Simulation summary

GaS [R-3m], -0.5% uniaxial strain along [0001] by r2SCAN+D3(BJ) => calculated direct gap E_g,dir 2.055 eV; vs observed: GaS (3-layer polytype, R-3m): band gap = 2.55 eV (film, room-temperature photoluminescence)
Zn4Al3GaAs4O4 [P1] by PBEsol => volume per atom 16.3 Å³/atom
MoHgInF6 [P312, no. 149] by LDA (remark: doubtful: it relaxed to a cell whose proportions differ from the given one's by over 8%) => formation energy per atom -2.09 eV/atom
TaWS4 [P-6m2, no. 187] by r2SCAN+rVV10 => mean density of states in a window of roughly ±0.2 eV centred on E_F 0.377 states/eV per atom
CsBeBrCl2 [Cc], +2.4% uniaxial strain along [100] by r2SCAN => E_strain 0.963 meV/atom, stress along the uniaxial loading direction (positive for tension) 0.396 GPa
Mg2GeO4 [Imma, no. 74], ε_[001] = -1%, uniaxial by r2SCAN+D3(BJ) => E_strain 0.630 meV/atom, stress along the uniaxial loading direction (positive for tension) -1.999 GPa
KAu2P2 [I4/mmm, no. 139] by WC => calculated bandgap energy 0.00 eV
CaMgSe2 [P4/mmm, no. 123], (100)-plane biaxial strain: -1.5% by PBEsol => E_strain 4.459 meV/atom, half-trace of the in-plane stress tensor (compression negative) -1.874 GPa
Sc2PSe [C2/m] by PET-MAD-S 1.6 (machine-learned potential) => volume per atom 19.5 Å³/atom
Y2Zr2GeSi [P4mm, no. 99] by PBEsol => volume per atom 22.2 Å³/atom
MgSc2Au [P4/mmm, no. 123] by HSE06 => mean density of states in a window of roughly ±0.2 eV centred on E_F 0.502 states/eV per atom, mean Fermi speed 5.729 10⁵ m/s, shear modulus (VRH average) 46.24 GPa, Hill Young's modulus E_H 114.1 GPa, elastic tensor component C11 128.7 GPa, elastic tensor component C12 55.87 GPa
CaTiPd2 [P4/mmm, no. 123] by LDA => formation energy per atom -0.62 eV/atom